Crystal  Space group  System  Theory  Remark  Result  experimental value
tetragonal IrIn₃  P4₂/mnm  germanium substituting for indium (Ge_In) (8-fold site), on 1 of 24 sublattice sites  BEEF-vdW  doubtful: it includes the strain energy of another functional's geometry  energy of substitution 0.69 eV  -
hexagonal InSnSb(112̄0) slab  P6₃mc  6.4 Å thick film  SOGGA  -  workfunction 3.94 eV  -
tetragonal La₂AsSe(001) slab  I4₁/amd  12.1 Å thick film  MS1  doubtful  workfunction 2.54 eV  -
orthorhombic AgAlO₂  Pna2₁  -  DFT (PBEsol)  -  unit-cell edge length a 5.350 Å; lattice parameter b 6.896 Å; c 5.447 Å  a = 5.431, b = 6.98, c = 5.375 Å (diffraction, on the paper's own axes)
rhombohedral Zr₂TiMoC₄  R3m  germanium substituting for carbon (Ge_C) (next to 3 Mo and 3 Zr), on 1 of 16 sublattice sites  r2SCAN meta-GGA  doubtful: the cell, or its vacuum, may be too small for this result  electronic density of states near the Fermi level (within about 0.4 eV) 0.206 states/eV per atom  -
cubic BaPbHfNbO₆  F4̄3m  -  MACE-MPA-0 (machine-learned potential)  -  average volume per atom 14.5 A^3/atom  -
Sn₄GeS₅Se₅  -  ultrathin sheet  r2SCAN meta-GGA  doubtful  electron affinity (EA) 5.62 eV  -
orthorhombic TiMo₃Te₈  Pmm2  neutral molybdenum-site vacancy (V_Mo) (site 2 of 3), 24-atom cell, chemical potentials of the pure elements  rVV10  -  formation energy E_f 2.59 eV  -